Calculated properties

Crystal; Space group; System; Theory; Remark; Result; measured
Ni3Pt; Pm-3m; using the Ni3Fe cell parameters; DFT (PBEsol); doubtful; average Fermi velocity 2.652 10⁵ m/s; -
AgCuRh; P3m1; -; RPBE; doubtful; average Fermi velocity 3.625 10⁵ m/s; -
CuNi; P-6m2; using the NiPt cell parameters; r2SCAN meta-GGA; -; "average Fermi velocity 3.324 10⁵ m/s; highest spin moment of any atom 0.557 μB"; -
CuNb; Pm-3m; -; DFT (PBE); -; average Fermi velocity 4.162 10⁵ m/s; -
hcp columbium; -; -; AM05; doubtful; average Fermi velocity 4.858 10⁵ m/s; -
CsCl-type RhTi; -; -; DFT (PBE); doubtful; average Fermi velocity 2.985 10⁵ m/s; -
NiSb; P63/mmc; started as wurtzite; DFT (PBEsol); doubtful; average Fermi velocity 5.576 10⁵ m/s; -
Heusler Co2SnTi; -; under 1.5 GPa pressure; DFT (PBEsol); -; "average Fermi velocity 3.003 10⁵ m/s; highest spin moment of any atom 1.020 μB"; Co2SnTi (Fm-3m) at ambient pressure: ordered moment = 1.03 μB (for Co, Moment per Co)